First-principles data

Calculations on neutral O in an interstitial position in ordered InAs0.75Sb0.25 [P1] (32-atom supercell, referenced to the pure elements) with HSE06 (remark: doubtful: it includes the strain energy of another functional's geometry) yield a defect formation energy of -0.77 eV.

With r2SCAN, we obtain for the (010) surface of BaMgF4 [Cmcm] (21.6 Å film) a surface energy of 0.34 J/m2.

With PBEsol, we obtain for a neutral Ag vacancy defect in Y3Ag2Si4 [C2/m] (27-atom supercell, referenced to the pure elements) a defect formation energy of 0.99 eV.

Calculations on a sheet of SnTeS4 [P2/m] (number of layers: 4) with HSE06+D3 yield a mean distance to the nearest neighbour of 2.580 Å, a height between the outermost atoms of 21.36 Å and a mean spacing of the layers of 6.118 Å.

With r2SCAN, we obtain for Hf4NbW3C6 [P1] a density of 13.26 g/cm³, a mean distance to the nearest neighbour of 2.149 Å, a lattice constant a of 5.586 Å, a lattice constant b of 6.294 Å, a lattice constant c of 6.294 Å and a mean distance from W to its 4 nearest neighbours of 2.134 Å.

Calculations on the (001) surface of Fe3Co2Ni7 [C2] (6.0 Å film) with BEEF-vdW yield a density of states within about 0.2 eV of the Fermi level of 1.095 states/eV per atom and a largest spin moment on one atom of 2.886 μB.

With r2SCAN, we obtain for a Cu-on-Fe substitution (14-fold site) in TiTa2Fe3 [P4/mmm] (1 of 12 replaced) (remark: doubtful) a substitution energy of 0.48 eV.

With PBEsol, we obtain for ordered Au4AgIn0.5Ga0.5 [C2/m] a volume of 17.1 Å³/atom.

Calculations on a neutral Cd vacancy defect (site 1 of 8) in ordered CdS0.375Se0.625 [P3m1] (supercell size: 48 atoms) with PBEsol (remark: doubtful) yield a net spin moment of the cell of 0.482 μB and a largest spin moment on one atom of 0.080 μB.

With rVV10, we obtain for In4Ga2Te3Se3 [Cm] a volume of 32.0 Å³/atom.

With PET-OMat-S (machine-learned potential), we obtain for ordered Sn1.5Si3.5C [Cm] an energy of formation of 0.23 eV/atom.

With PBEsol, we obtain for K2BaCd2Te4 [C2/m] a bulk modulus of 11 GPa.

Calculations on a Si-on-Pb substitution in alpha-plumbic oxide [Pbcn] (1 of 8 replaced) with HSE06 yield a theoretical widest gap near the Fermi level of 0.227 eV and a theoretical gap between filled and empty levels of 0.227 eV. Experimentally, undoped PbO2 (β, P42/mnm) has an optical gap of 1.7 eV.

Calculations on a S-on-N substitution (next to 1 C) in alpha-Co(dca)2 (1 of 24 replaced) with PBEsol yield a net spin moment of the cell of 5 μB and a largest spin moment on one atom of 1.448 μB.

Calculations on stishovite (silicon(IV) oxide) [P42/mnm] with r2SCAN yield a theoretical band gap of 6.51 eV. When it is measured, the optical gap is 8.75 eV (single crystal, 290 K, optical absorption threshold).

With PBEsol, we obtain for the (100) surface of CoIn2 [Fddd] (6.4 Å film) a largest spin moment on one atom of 1.252 μB.